Task: estimate the DFT-PBE result for GeTi2VO8 (space group Cmm2).
Answer: maximum spin magnetic moment on a single atom 0.884 Bohr magnetons

Task: estimate the PBE+U result for ZnV3O7 (space group R-3).
Answer: maximum spin magnetic moment on a single atom 1.000 Bohr magnetons

Q: What does PBE+U give for NaV2O5 (space group Cmcm, orthorhombic)?
A: The maximum spin magnetic moment on a single atom is 0.645 Bohr magnetons.

Q: What does hybrid DFT (HSE06) give for Mo2F5 (space group C2/c, monoclinic) (at the lattice parameters of Cr2F5)?
A: The maximum spin magnetic moment on a single atom is 2.092 Bohr magnetons.

Task: estimate the DFT-PBEsol result for MnZnO2 (space group P3m1, trigonal) (ferromagnetic (10-11) sheets with alternating magnetization).
Answer: maximum spin magnetic moment on a single atom 4.136 Bohr magnetons and energy relative to the FM-initialized state -255.3 meV per Mn atom

Task: estimate the DFT (r2SCAN) result for MnS (space group R-3m, rhombohedral) (+1.6% strain applied along the [0001] axis).
Answer: maximum spin magnetic moment on a single atom 4.350 Bohr magnetons, total energy per atom referenced to zero strain 1.573 meV atom⁻¹ and σ_uniaxial (tensile > 0) 1.841 GPa
Measurements on unstrained MnS (α, Fm-3m) find an ordered moment of 5 μB (for Mn, low temperature, neutron diffraction).

Task: estimate the DFT-PBE result for MnN2O6 (space group Pa-3, cubic).
Answer: maximum spin magnetic moment on a single atom 4.837 Bohr magnetons

Q: What does DFT-PBEsol give for Li2MnFeO4 (space group P2, monoclinic)?
A: The maximum spin magnetic moment on a single atom is 3.695 Bohr magnetons.

Q: What does DFT (r2SCAN) give for Mn7ZnO12 (space group R-3, rhombohedral)?
A: The maximum spin magnetic moment on a single atom is 3.850 Bohr magnetons.

Q: What does DFT-PBEsol give for CaMnSSe (space group R3m, rhombohedral) (remark: not the ground state)?
A: The maximum spin magnetic moment on a single atom is 4.274 Bohr magnetons.

Q: What does DFT (r2SCAN) give for Sr5V3Ni2O15 (space group P-3m1)?
A: The maximum spin magnetic moment on a single atom is 1.350 Bohr magnetons.

Task: estimate the PBE+U result for Sr2CrVO6 (space group Fm-3m).
Answer: maximum spin magnetic moment on a single atom 2.800 Bohr magnetons

Task: estimate the AM05 result for a 2D sheet of MnBi2S4 (strained -0.5% along both in-plane axes).
Answer: maximum spin magnetic moment on a single atom 4.454 Bohr magnetons

Q: What does DFT-PBE give for rhombohedral BiFeO3 (space group R3c, rhombohedral)?
A: The maximum spin magnetic moment on a single atom is 3.522 Bohr magnetons.
In the lab, it shows an ordered moment of 3.8 μB (for Fe, approximate).

Q: What does PBE+U give for NiMn2NbO8 (space group C2/c)?
A: The maximum spin magnetic moment on a single atom is 3.340 Bohr magnetons.

Task: estimate the DFT (r2SCAN) result for AgFeTi2F11 (space group C2/m).
Answer: maximum spin magnetic moment on a single atom 3.790 Bohr magnetons

Task: estimate the DFT-PBE result for a 2D sheet of NiPS3 (remark: not the ground state).
Answer: maximum spin magnetic moment on a single atom 1.256 Bohr magnetons

Q: What does DFT (LDA) give for CaTiCl5 (space group C2/c, monoclinic)?
A: The maximum spin magnetic moment on a single atom is 1.045 Bohr magnetons.

Task: estimate the DFT-PBE result for cubic LaCoO3 (remark: doubtful).
Answer: maximum spin magnetic moment on a single atom 1.431 Bohr magnetons

Task: estimate the DFT-PBE result for Rb4Ni6AuSn2 (space group R-3m, rhombohedral).
Answer: maximum spin magnetic moment on a single atom 0.540 Bohr magnetons

Task: estimate the DFT-PBE result for NbCrZn4 (space group P6_3/mmc, hexagonal).
Answer: maximum spin magnetic moment on a single atom 2.900 Bohr magnetons

Task: estimate the DFT-PBEsol result for MnBi2Se4 (space group C2/m) (-1.5% biaxial strain in the (001) plane, other dimensions held).
Answer: maximum spin magnetic moment on a single atom 4.043 Bohr magnetons, total energy per atom referenced to zero strain 4.625 meV atom⁻¹ and half-trace of the in-plane stress tensor (compression negative) -1.840 GPa
Experiment gives unstrained MnBi2Se4 (C2/m) an ordered moment of 3.45 μB (single crystal, for Mn, 4.2 K, single-crystal neutron diffraction).

Task: estimate the HSE06+D3(BJ) result for VOCl (space group Pmmn) (+1.5% biaxial strain in the (001) plane).
Answer: maximum spin magnetic moment on a single atom 1.546 Bohr magnetons
Measurements on unstrained VOCl (Pmmn) find an ordered moment of 1.3 μB (for V, 2 K, neutron powder diffraction).

Task: estimate the PBE+U result for Cs2LiVO4 (space group Cmc2_1, orthorhombic).
Answer: maximum spin magnetic moment on a single atom 0.000 Bohr magnetons